Simulation summary

When C15 ZrCo2 in Fd-3m is calculated with PBE+D3, the volume is 13 Å³/atom. In the lab, it shows a volume of 13.89 Å³/atom (diffraction).
We ran AM05 on Hf3Ge2 in P4/mbm and found that its volume is 18 Å³/atom.
When monoclinic NiP$_2$ is calculated with DFT-LDA, the volume is 14 Å³/atom. Measurements on NiP2 (C2/c) find a volume of 14.59 Å³/atom (diffraction).
When MnP-type PdGe is calculated with r2SCAN+D4, the volume is 16 Å³/atom. In the lab, it shows a volume of 15.75 Å³/atom (diffraction).
When Rb2CuCl4 in Cmce is calculated with vdW-DF2, the volume is 30 Å³/atom. As measured, Rb2CuCl4 (Cmce) has a volume of 28.70 Å³/atom (diffraction).
We ran vdW-DF-cx on Rh$_2$TiSn in I4/mmm, tetragonal and found that its volume is 15 Å³/atom.
We ran revPBE+D3 on YGa in Cmcm, orthorhombic and found that its volume is 23 Å³/atom. In experiments on it, the volume is 23.79 Å³/atom (diffraction).
When TlInP2Se6 in P-1 is calculated with B3LYP (remark: it relaxed far from the starting structure), the volume is 36 Å³/atom. As measured, it has a volume of 26.06 Å³/atom (175 K, diffraction).